GGA-PBEsol gives monoclinic Co2 Mn4 Pt3 in #12 a mean atomic volume of 13 A^3/atom. MACE-MPA-0 (machine-learned potential) gives monoclinic Ag1 In1 O8 S1 Se1 in #8 a mean atomic volume of 15 A^3/atom. GGA-PBEsol predicts that orthorhombic Ca1 N2 Ti1 in #59 has a mean atomic volume of 13 A^3/atom. Experimentally, it has a volume of 13.41 Å³/atom (293 K, diffraction). r²SCAN gives monoclinic Au9 Ti1 in #12 a mean atomic volume of 17 A^3/atom. PET-OMat-S (machine-learned potential) gives hexagonal Bi1 Hf3 Pd3 Sb2 in #189 a mean atomic volume of 20 A^3/atom. MACE-MPA-0 (machine-learned potential) predicts that monoclinic Al1 Ga3 N6 Sc2 in #12 has a mean atomic volume of 10 A^3/atom. r²SCAN predicts that monoclinic Al3 In2 N7 Sc2 in #8 has a mean atomic volume of 11 A^3/atom. EAM (force field) gives Zr4Cu3 in I4/mmm a mean atomic volume of 18 A^3/atom. GGA-PBEsol predicts that cubic In1 Ti3 in #225 has a mean atomic volume of 17 A^3/atom. PET-OMAD-S+D3(BJ) (machine-learned potential) predicts that monoclinic S1 Se1 Si1 in #14 has a mean atomic volume of 23 A^3/atom. GGA-PBEsol predicts that tetragonal Ba1 Cu1 Ga3 in #107 has a mean atomic volume of 21 A^3/atom. r²SCAN+rVV10 gives Ta6FeIr in Pm-3 a mean atomic volume of 16 A^3/atom. MACE-MPA-0 (machine-learned potential) gives orthorhombic Al3 Ga4 In1 Mn4 in #44 a mean atomic volume of 17 A^3/atom. PET-MAD-S 1.6 (machine-learned potential) gives orthorhombic Au1 Cu6 Ga1 in #38 a mean atomic volume of 13 A^3/atom. GGA-PBEsol gives monoclinic Cd2 Mg3 Se3 Te3 Zn1 in #8 a mean atomic volume of 29 A^3/atom. EAM (force field) predicts that Zr3Ti5Co2Ag6 in I4mm (remark: doubtful: it relaxed to a cell whose proportions differ from the given one's by over 8%) has a mean atomic volume of 18 A^3/atom. r²SCAN gives monoclinic Se2 Sn6 Te3 in #12 a mean atomic volume of 30 A^3/atom. PET-OMat-S (machine-learned potential) predicts that orthorhombic As3 Ca4 P1 Pd4 in #42 has a mean atomic volume of 21 A^3/atom. r²SCAN+SOC predicts that orthorhombic Bi2 Ca3 H1 Na1 in #71 has a mean atomic volume of 27 A^3/atom. rev-vdW-DF2 gives trigonal Al1 Cu3 Ga2 Te6 in #157 a mean atomic volume of 29 A^3/atom. r²SCAN+rVV10 gives cubic Cu1 Ni4 Se8 in #216 a mean atomic volume of 19 A^3/atom. r²SCAN gives cubic Al3 Co16 Ir4 Ti1 in #215 (remark: doubtful) a mean atomic volume of 12 A^3/atom. r²SCAN+D3(BJ) gives rhombohedral Hf3 S8 Zr1 in #166 a mean atomic volume of 23 A^3/atom. GGA-PBEsol gives tetragonal Al2 Ca1 Rh2 in #127 a mean atomic volume of 16 A^3/atom.